According to WC, tetragonal TaCo₄Al₃ (I4/mmm) has a magnetic moment of 0.26 μB/atom.
According to MS1, orthorhombic In₂B₂PAsSb₂ (Amm2) has a density of states within about 0.2 eV of the Fermi level of 0.431 states/eV per atom.
According to r2SCAN meta-GGA, MnP-type VS ([100] axis strained uniaxially by +0.8%) has a density of states within about 0.2 eV of the Fermi level of 0.884 states/eV per atom.
At the r2SCAN+D3(BJ)-ATM level, triclinic C₁₆H₁₁ClO (P1) shows a volume of 10.0 Å³/atom. Experimentally, it has a volume of 10.22 Å³/atom (100 K, diffraction).
At the PET-OMat-S (machine-learned potential) level, YCuZnAl2 (I4mm) shows a lowest optical phonon at the zone centre (negative if imaginary) of 112.8 cm⁻¹.
According to DFT (PBEsol), tetragonal ordered CaSn₀.₅Ge₀.₅O₃ (I4/m) has a median energy of the optical transitions of 8.392 eV.
At the PBE+U level, rhombohedral Eu₂Mn₆Co₈Ga₃ (R3̄m) shows a largest spin moment on one atom of 6.690 μB.
According to SOGGA, MgCdSe2 (I-42d) has a formation energy of -0.82 eV/atom.
According to DFT (PBEsol), cubic Cr₆SnP (Pm3̄) (remark: without LO-TO splitting) has a highest zone-center phonon of 334 cm-1.
According to r2SCAN meta-GGA, orthorhombic In₃Al₂N₄As (Imm2) has a density of 5.704 g/cm³, a mean distance to the nearest neighbour of 2.077 Å, a lattice constant a of 3.425 Å, a lattice constant b of 3.579 Å, a lattice constant c of 25.14 Å and a mean distance from the N site to its 4 nearest neighbours of 2.094 Å.
At the HSE06+D3 level, monoclinic C₁₄H₂₄Pb₂ (C2/m) (remark: doubtful) shows a hole mass (harmonic mean over directions) of 3.194 m_e.
At the DFT-LDA level, monoclinic Mg₂SnCdTe₄ (C2/m) (remark: doubtful: it includes the strain energy of another functional's geometry) shows a formation energy of -0.53 eV/atom.
At the SevenNet-0 (machine-learned potential) level, orthorhombic Zr₃PbO (Cmcm) shows a shear modulus (Hill average) of 44.14 GPa, a Young's modulus (Hill average) of 118.9 GPa, a Poisson's ratio (Hill average) of 0.347, a longitudinal speed of sound in a polycrystal of 4.625 km/s, a transverse speed of sound in a polycrystal of 2.240 km/s and an elastic Debye temperature of 282.1 K.
According to r2SCAN meta-GGA, Ti4Mn2Rh4Au2Al3Ga (Fmm2) (+1.5% uniaxial strain along [010]) has a density of states within about 0.4 eV of the Fermi level of 0.369 states/eV per atom, an energy relative to the unstrained cell of 2.121 meV/atom and a uniaxial stress, positive in tension of 3.038 GPa.
At the rev-vdW-DF2 level, monoclinic Hf₃S₃Se₂Te (Cm) shows a calculated band gap of 0.00 eV.
At the TASK level, monoclinic C₈H₁₀N₂ (P2₁/c) (under 4 GPa) shows an electron effective mass of 1.58 m_e.
At the r2SCAN meta-GGA level, hexagonal TaC (P6₃/mmc) (starting from the wurtzite structure) shows a formation energy of -0.58 eV/atom. In the lab, TaC (fcc metal sublattice, Fm-3m) shows a formation enthalpy of -140 kJ/mol (298 K).
At the PET-OMat-S (machine-learned potential) level, monoclinic Y₂Ni₆AlTl₃ (C2/m) shows a volume of 17.4 Å³/atom.
According to evGW@r2SCAN, rhombohedral Ge₂S₃H₂ (R3̄) (+0.75% (0001) biaxial strain) has a calculated band gap of 5.21 eV.
According to PBEsol+SOC, cubic PuCo₂ (Fd3̄m) (remark: doubtful) has a magnetic moment of 0.00 μB/atom.
At the r2SCAN meta-GGA level, IrWO4 (I41md) shows a volume of 11.2 Å³/atom.
At the HSE06 hybrid DFT level, rhombohedral ordered Sn₀.₂Ge₀.₈Se₀.₈Te₀.₂ (R3m) shows a calculated smallest direct gap of 0.635 eV.
According to PBEsol+DMFT, Fe2CoNi4 (Imm2) has a calculated band gap of 0.00 eV.
At the r2SCAN meta-GGA level, monoclinic ordered Ta₀.₅Nb₁.₅AsN (Cm) (under 4.5 GPa) shows a volume of 13.8 Å³/atom.